Crystal  Space group  Case  Functional  Remark  Result  experimental value
IrCoAl2  P4/mmm  +2% [110] uniaxial strain, lateral dimensions fixed  rSCAN  -  mean density of states in a window of roughly ±0.2 eV centred on E_F 0.200 states/eV per atom; Fermi velocity averaged over the Fermi surface 6.744 10⁵ m/s; spin polarization near the Fermi level 36.39 %; largest local spin magnetic moment μ_spin 0.597 Bohr magnetons  -
HfSn3O8  Pm  +0.8% uniaxial strain along [100]  PBE0  -  calculated E_g 4.50 eV  -
zirconium ditelluride (ZrTe2)  -  freestanding sheet  LDA  -  unit-cell parameter a 3.848 angstrom; average nearest-neighbor distance 2.864 angstrom; out-of-plane distance between the outermost atoms 3.616 angstrom  -
SnPtS2Se2  -  freestanding sheet  GGA-PBE  doubtful  ionization potential 5.93 eV  -
ZrCd2  I4/mmm  -  LDA  -  mean density of states in a window of roughly ±0.2 eV centred on E_F 0.632 states/eV per atom; Fermi velocity averaged over the Fermi surface 5.451 10⁵ m/s  -
Mn2OS  P21/m  -0.8% biaxial strain parallel to (100)  GGA-PBEsol  -  largest local spin magnetic moment μ_spin 3.940 Bohr magnetons; total energy per atom referenced to zero strain 1.063 meV atom⁻¹; mean biaxial stress (tension positive) -1.486 GPa  -
W  Im-3m  -  r²SCAN  -  mean density of states in a window of roughly ±0.2 eV centred on E_F 0.390 states/eV per atom; Fermi velocity averaged over the Fermi surface 8.567 10⁵ m/s  -
Co3PdB2  Fmm2  -  RPBE  -  mean density of states in a window of roughly ±0.2 eV centred on E_F 1.148 states/eV per atom; spin polarization near the Fermi level -57.76 %; largest local spin magnetic moment μ_spin 1.047 Bohr magnetons  -
lithium gallium selenide (LiGaSe2)  R3m  -  GGA-PBE  -  unit-cell parameter a 4.055 angstrom; lattice parameter c 20.38 angstrom; density ρ 4.026 g/cc; average nearest-neighbor distance 2.411 angstrom; minimum first-shell coordination distance d_min of Ga 2.317 angstrom; distance from Ga to its farthest first-shell neighbor 2.580 angstrom  LiGaSe2 (Pna21): density 4.24 g/cm³ (single crystal, calculated from X-ray cell)
ordered Sn0.2Si0.8C  I-4m2  under an applied pressure of 5 GPa  HSEsol  -  calculated E_g (direct) 2.000 eV  -
Na4Mn3FeO8  P2/m  -  r²SCAN  -  largest local spin magnetic moment μ_spin 4.080 Bohr magnetons  -
SmCo2Ge2  I4/mmm  -2.4% biaxial strain parallel to (001)  GGA-PBEsol  -  volume 15.5 Å^3/atom  -
Sc5InN6  C2/m  +0.5% biaxial strain parallel to (100)  PET-OMat-S (machine-learned potential)  -  volume 11.9 Å^3/atom  -
ordered Cd0.75Zn0.25S  P3m1  -2.4% biaxial strain parallel to (0001)  Stillinger-Weber (force field)  -  total energy per atom referenced to zero strain 12.98 meV atom⁻¹; mean biaxial stress (tension positive) -3.792 GPa  -
V2Te3  R-3  +2% biaxial strain in the (0001) plane, other dimensions held  GGA-PBEsol  -  total magnetic moment per atom 0.81 μB/atom  -
ZnSnO2  P4mm  -  PBE+D3(BJ)  without LO-TO splitting  maximum zone-center phonon frequency (no LO-TO splitting) 515 1/cm  -
ordered InP0.5As0.5  P-4m2  -  GGA-PBEsol  -  volume 26.7 Å^3/atom  -
TbTe2  P4/nmm  +0.75% biaxial strain in the (001) plane  GGA-PBEsol  -  total magnetic moment per atom 1.95 μB/atom  -
PtNi3HfSi  P3m1  -  SevenNet-l3i5 (machine-learned potential)  -  volume 13.6 Å^3/atom  -
CsRbAgInCl6  F-43m  at the lattice parameters of CsRbAgInBr6  GGA-PBEsol  -  average nearest-neighbor distance 2.868 angstrom; mean Cl-site bond distance (CN = 2) 2.721 angstrom  -
CdI2-type platinum diselenide  -  +2.4% biaxial (0001) strain at constant perpendicular cell length  LDA  -  mean density of states in a window of roughly ±0.2 eV centred on E_F 0.263 states/eV per atom  -
rocksalt silver fluoride  Fm-3m  -  GGA-PBEsol  -  volume 14.5 Å^3/atom  volume 14.89 Å³/atom (diffraction)
HfZr3N4  Pm-3m  -  GGA-PBEsol  -  mean density of states in a window of roughly ±0.2 eV centred on E_F 0.322 states/eV per atom  -
HfVS2Se2  -  freestanding sheet  WC  -  mean density of states in a window of roughly ±0.2 eV centred on E_F 0.434 states/eV per atom; spin polarization near the Fermi level 82.16 %; largest local spin magnetic moment μ_spin 1.157 Bohr magnetons  -